Computed values

Q: What does rSCAN give for Au1 H2 K1 S2 (Pm) (lattice fixed to that of RbAuH₂S₂)?
A: The calculated lowest direct band-gap energy E_dir is 1.446 eV.

Task: estimate the DD-RSH-CAM result for Br1 Cs1 F2 (R3̄m) (lattice fixed to that of RbBrF₂).
Answer: calculated lowest direct band-gap energy E_dir 7.812 eV

Q: What does MACE-MPA-0 (machine-learned potential) give for Al3 O7 Sb1 (R3m)?
A: The modulus of rigidity (Hill average) is 69.39 GPa, the Young's modulus E in the Hill approximation is 176.9 GPa, the elastic stiffness coefficient c11 is 241.0 GPa, the elastic stiffness coefficient c12 is 102.6 GPa, the elastic stiffness coefficient c13 is 83.48 GPa and the elastic stiffness coefficient c33 is 176.0 GPa.

Task: estimate the PET-MAD-S 1.6 (machine-learned potential) result for Au1 Ga1 Sc1 (P6̄m2).
Answer: heat of formation -0.80 eV/atom

Q: What does rev-vdW-DF2 give for TeP2O6F2 (P-3) (+2% biaxial strain in the (0001) plane)?
A: The strain energy per atom is 1.152 meV/atom and the mean biaxial stress (tension positive) is 0.883 GPa.

Task: estimate the r²SCAN result for PdAu4Ag3 (I4/mmm) (-1.2% biaxial strain in the (001) plane).
Answer: average volume per atom 17.0 Å^3/atom

Task: estimate the HSE result for Ag3 Au8 (C2/m) (remark: doubtful: it includes the strain energy of another functional's geometry).
Answer: heat of formation -0.05 eV/atom

Task: estimate the r²SCAN result for Ge1 W5 (Cmmm) (lattice fixed to that of V₅Ge).
Answer: N(E) within ~0.2 eV of EF 0.572 states/eV per atom

Q: What does LDA give for As1 Ca2 Ni3 (R3̄m) (remark: doubtful: it includes the strain energy of another functional's geometry)?
A: The heat of formation is -0.43 eV/atom.

Q: What does GGA-PBEsol give for Co1 Cu8 Pt4 Ru1 (P2/m)?
A: The net magnetization is 0.13 μ_B/atom.

Q: What does r²SCAN give for beta-BBO (BBO) (+1% uniaxial deformation along [0001]) (remark: without LO-TO splitting)?
A: The ω_max(Γ) is 1548 cm^-1.

Q: What does MGGAC give for Rb2 Se5 (C2/m) (remark: doubtful)?
A: The direction-averaged hole mass mh (harmonic mean) is 0.649 m0.

Task: estimate the PBEsol+DMFT result for Co3 Fe1 Pd1 (P2₁/m).
Answer: maximum long-time d-shell magnetic moment in the paramagnetic phase 2.487 Bohr magnetons and maximum short-time (τ = 0) d-shell moment 2.743 Bohr magnetons

Task: estimate the evGW0@r2SCAN result for B8 beryllium selenide.
Answer: calculated lowest direct band-gap energy E_dir 3.522 eV
As measured, BeSe (zincblende, F-43m) has a smallest direct gap of 5.5 eV (direct gap at zone centre).

Task: estimate the HSE result for Ir7Ga (Fm-3m).
Answer: N(E) within ~0.2 eV of EF 0.664 states/eV per atom

Task: estimate the BLYP result for Cd1 Se4 Zn1 (P2₁/c).
Answer: average electron effective mass 0.36 m0

Q: What does r²SCAN give for Ga1 Ge2 Ni8 (Immm)?
A: The Debye temperature ΘD from the average sound velocity is 421.0 K.

Task: estimate the SevenNet-l3i5 (machine-learned potential) result for Sr2Hg2As3 (C2/m).
Answer: modulus of rigidity (Hill average) 17.81 GPa, Young's modulus E in the Hill approximation 46.56 GPa, Voigt-Reuss-Hill Poisson ratio ν_VRH 0.307, polycrystalline longitudinal sound velocity 3.034 km s⁻¹, S-wave velocity of the polycrystalline material 1.602 km s⁻¹ and Debye temperature ΘD from the average sound velocity 176.9 K

Q: What does GGA-PBEsol give for Hf1 N1 Ta2 (P4/nmm)?
A: The unit-cell edge length a is 3.261 Å, the c lattice constant is 11.15 Å, the density is 15.53 g cm⁻³ and the avg. NN distance rNN is 2.297 Å.

Q: What does HISS give for Ni1 Rh1 Ta5 V1 (P1) (P1 atomic arrangement with 50% mixed pairs)?
A: The calculated bandgap is 0.00 eV.

Task: estimate the HSE03 result for Ba4 I1 Sb1 Te2 (P2) (remark: doubtful: it includes the strain energy of another functional's geometry).
Answer: ΔE relative to the I4/mmm configuration -2.906 meV/atom

Q: What does PET-OMat-S (machine-learned potential) give for hcp aluminum (-0.8% uniaxial deformation along [0001])?
A: The average volume per atom is 16.5 Å^3/atom.
In experiments on unstrained Al (Fm-3m), the volume is 16.60 Å³/atom (diffraction).

Task: estimate the r2SCAN+rVV10 result for cobalt digermanide (C2/m) ((001)-plane biaxial strain: +2%).
Answer: calculated bandgap 0.00 eV
Experimentally, unstrained CoGe2 (phase not stated) has a band gap of 0 eV (metallic, no gap).

Task: estimate the GGA-PBEsol result for MgCoFe2B (P4/mmm) (remark: doubtful: the cell is unstable against strain in DFT).
Answer: modulus of rigidity (Hill average) 89.27 GPa, Young's modulus E in the Hill approximation 229.0 GPa, elastic stiffness coefficient c11 368.3 GPa, elastic stiffness coefficient c12 83.46 GPa, elastic stiffness coefficient c13 77.75 GPa and elastic stiffness coefficient c33 366.6 GPa